ZnCdSn2P2As2 (C2), +2% uniaxial strain along [001] by r2SCAN0 -> calculated smallest direct gap 1.615 eV
SnZrGe2O7 (C2) by DFT (r2SCAN) -> volume 13.7 Å³/atom
LuZrTi2P2 (I4mm), +1.5% biaxial strain in the (001) plane, other dimensions held by DFT (r2SCAN) (remark: without LO-TO splitting) -> highest zone-center phonon 338 cm-1
YScB4 (Pmmm), 1 + 1 superlattice by HSEsol -> calculated band gap 0.00 eV
Ta2CuRuNi2Ga2 (C222) by PET-OMat-S (machine-learned potential) (remark: without LO-TO splitting) -> highest zone-center phonon 239 cm-1
Mn4Al3Si (P4/mmm) by DFT (LDA) (remark: doubtful: it includes the strain energy of another functional's geometry) -> formation energy -0.25 eV/atom
Cs2SnCd2Te4 (C2/m) by DFT (r2SCAN) -> hole mass (harmonic mean over directions) 0.843 m_e
MgV2S6 (C2/m), +1.5% biaxial strain in the (001) plane by DFT-PBEsol (remark: without LO-TO splitting) -> highest zone-center phonon 532 cm-1
CdZn3Si2O8 (R-3m) by r2SCAN+rVV10 -> calculated smallest direct gap 2.747 eV
BaCdAsH (P4/nmm), on the lattice of BaMgAsH by DFT (r2SCAN) -> lowest optical phonon at the zone centre (negative if imaginary) 61.13 cm⁻¹
Sr4GeSI2 (P2/m) by DFT (r2SCAN) -> lowest optical phonon at the zone centre (negative if imaginary) 50.20 cm⁻¹
VGaF6 (R-3) by hybrid DFT (HSE06) -> lowest optical phonon at the zone centre (negative if imaginary) 100.5 cm⁻¹
ordered Cd0.5Zn0.5Ag (C2/m) by DFT (r2SCAN) -> lattice constant a 6.036 Å, lattice constant b 6.033 Å, lattice constant c 3.779 Å, density 9.497 g/cm³, mean distance to the nearest neighbour 2.846 Å, mean distance from Cd to its 12 nearest neighbours 2.906 Å
Al5N2SbP2 (Cm) by r2SCAN+D4 (remark: doubtful: it includes the strain energy of another functional's geometry) -> energy of mixing from Al5N2P3 and Al5N2Sb3 in the Imm2 structure 14.62 meV/atom
Mg2Cd2HgTe5 (Imm2), +0.8% biaxial strain in the (100) plane by DFT-PBEsol -> lowest optical phonon at the zone centre (negative if imaginary) 23.09 cm⁻¹
L10 FePt, +3% uniaxial strain along [100] by HSE12s -> magnetic moment 1.91 μB/atom [measured: unstrained FePt (P4/mmm): net moment = 1.7 μB/atom]
Ca2MgAl3 (R-3m) by r2SCAN+D3(BJ)-ATM -> density of states within about 0.2 eV of the Fermi level 0.504 states/eV per atom
Ge2Bi2STe4 (R3m) by DFT (LDA) -> electron effective mass 0.19 m_e
Ta4N3 (I4/mmm), +0.8% uniaxial strain along [001] by r2SCAN+SOC -> volume 11.8 Å³/atom
delafossite PtCoO2 by DFT-PBEsol -> elastic constant C13 178.6 GPa, elastic constant C33 671.8 GPa, elastic constant C44 84.16 GPa, Poisson's ratio (Hill average) 0.322, longitudinal speed of sound in a polycrystal 5.942 km/s, transverse speed of sound in a polycrystal 3.046 km/s
LaNiCuSi2 (I-4m2), on the lattice of ZrNiCuSi2 by DFT-PBEsol -> calculated band gap 0.00 eV
AlSn3Cu2 (Fmm2) by DFT-PBEsol -> bulk modulus 81 GPa
BaCaLa2Ir (P4/mmm) by mBEEF -> calculated band gap 0.00 eV
Sr3ZrAl2O9 (P-3m1) by DFT-PBEsol -> elastic constant C33 263.1 GPa, elastic constant C44 91.77 GPa, Poisson's ratio (Hill average) 0.267, longitudinal speed of sound in a polycrystal 7.310 km/s, transverse speed of sound in a polycrystal 4.124 km/s, elastic Debye temperature 598.7 K